DFT results

| Compound | Symmetry | Case | Method | Remark | Result | expt. |
|---|---|---|---|---|---|---|
| Ba2RhCu2 | R-3m | - | r2SCAN+SOC | - | average volume per atom 30.8 Å³/atom | - |
| HfTi2Al4 | I4/mmm | - | DFT (r2SCAN) | - | resistivity ρ at 300 K 29.8 μΩ cm | - |
| SmIr2Si2 | I4/mmm | - | hybrid DFT (HSE06) | - | density of states within about 0.2 eV of the Fermi energy 0.426 states/eV per atom; near-E_F spin polarization 46.94 %; maximum local spin moment 5.735 μB | - |
| Ge2BiSbTe5 | Cm | - | hybrid DFT (HSE06) | - | average volume per atom 32.4 Å³/atom | - |
| BaCoSiO6 | P312 | - | hybrid DFT (HSE06) | not the ground state | CBM effective mass 1.50 mₑ | - |
| YSi | Cmcm | on the lattice of LuSi | hybrid DFT (HSE06) | without LO-TO splitting | ω_max(Γ) 389 cm-1 | - |
| PdPt3Ag2S6 | C2/m | - | r2SCAN+SOC | doubtful | direction-averaged hole mass m_h (harmonic mean) 0.848 mₑ | - |
| Al4PN3 | P-43m | - | DFT (PBEsol) | - | bulk modulus 155 GPa | - |
| NaCuInGaTe4 | I-4 | on the lattice of AgCuInGaTe4 | DFT (PBEsol) | without LO-TO splitting | ω_max(Γ) 223 cm-1 | - |
| MoMnFeAl | P4mm | +2.4% biaxial strain in the (100) plane | DFT-LDA | - | average volume per atom 12.3 Å³/atom | - |
| BeCd2ZnTe4 | R3m | - | DFT (r2SCAN) | - | frequency of the lowest Γ-point optical mode (negative values denote imaginary frequencies) 24.71 cm-1; one-third of the trace of the high-frequency dielectric tensor 7.468; orientationally averaged refractive index in the long-wavelength limit 2.733 | - |
| Al2NP | P-4m2 | -1.6% uniaxial strain along [100] | TASK | doubtful: the average over energy may be far from the value at the Fermi level itself, and can even change the other way | density of states within about 0.2 eV of the Fermi energy 0.053 states/eV per atom | - |
| In7Sn2 | P-31m | +1.6% biaxial strain in the (11-20) plane, other dimensions held | DFT (PBEsol) | doubtful | density of states within about 0.2 eV of the Fermi energy 0.456 states/eV per atom | - |
| Be4Se3O | Amm2 | - | DFT (r2SCAN) | - | direction-averaged hole mass m_h (harmonic mean) 0.420 mₑ | - |
| calcium disulphide | I4/mcm | - | rMS-RPBEl | - | average volume per atom 22.0 Å³/atom | - |
| SiCN2 | Pmn21 | - | DFT (PBEsol) | - | ε_s 8.4 | - |
| ScRhTe | F-43m | - | DFT (PBEsol) | - | average volume per atom 20.3 Å³/atom | - |
| GeSiO4 | Cmmm | +4.5% shear strain between [001] and [100] | PBEsol0 | - | calculated bandgap 5.93 eV | - |
| Fe2Co3Ge | P-3m1 | - | HSEsol | - | net magnetic moment μ 1.83 μ_B/atom | - |
| BaCa2SrTaNbO9 | P3m1 | - | DFT (r2SCAN) | - | E_f -3.12 eV per atom | - |
| ScIn2N3 | Imm2 | - | DFT (PBEsol) | - | frequency of the lowest Γ-point optical mode (negative values denote imaginary frequencies) 105.5 cm-1 | - |
| K2AgSb | Cmcm | -0.75% uniaxial strain along [100] | DFT (r2SCAN) | - | elastic strain energy 0.228 meV per atom; axial stress under uniaxial loading (tensile positive) -0.288 GPa | - |
| EuRhSi | P4/nmm | - | hybrid DFT (HSE06) | doubtful: it relaxed to a cell whose proportions differ from the given one's by over 8% | net magnetic moment μ 2.46 μ_B/atom | - |
| roquesite (copper indium disulfide) | - | +3% biaxial strain in the (001) plane, other dimensions held | PET-MAD-S 1.6 (machine-learned potential) | - | frequency of the lowest Γ-point optical mode (negative values denote imaginary frequencies) 66.86 cm-1 | - |
| Ca2CrMoO8 | I-4m2 | - | DFT-LDA | - | CBM effective mass 1.52 mₑ | - |
| Mg5Zn2O7 | I4/mmm | - | DFT (PBEsol) | - | direction-averaged hole mass m_h (harmonic mean) 0.836 mₑ; modulus of rigidity (Hill average) 108.4 GPa; Hill-averaged Young's modulus 267.7 GPa; elastic stiffness coefficient c11 323.0 GPa; elastic stiffness coefficient c12 69.81 GPa | - |
| Hf2RuSi2 | Immm | - | r2SCAN+rVV10 | - | density of states within about 0.2 eV of the Fermi energy 0.447 states/eV per atom | - |
| Al4NP2Sb | P-4m2 | - | DFT (PBEsol) | - | average volume per atom 18.9 Å³/atom | - |
| NbPt2 | Immm | -1.6% biaxial strain in the (001) plane | rVV10 | - | average volume per atom 16.3 Å³/atom | unstrained NbPt2 (Immm): volume = 15.60 Å³/atom (diffraction) |
| GaIn3PAs3 | Cm | - | DFT (r2SCAN) | - | average volume per atom 26.3 Å³/atom | - |
| GdFe2 | Fd-3m | - | HSEsol | not the ground state | density of states within about 0.2 eV of the Fermi energy 0.657 states/eV per atom; near-E_F spin polarization -51.04 %; maximum local spin moment 6.546 μB | - |
| TlBiO4 | Cmmm | - | hybrid DFT (HSE06) | doubtful: the cells may differ in a second way, such as a distortion that only some of them made, so their differences needn't come from the stated change | E_f -0.62 eV per atom | - |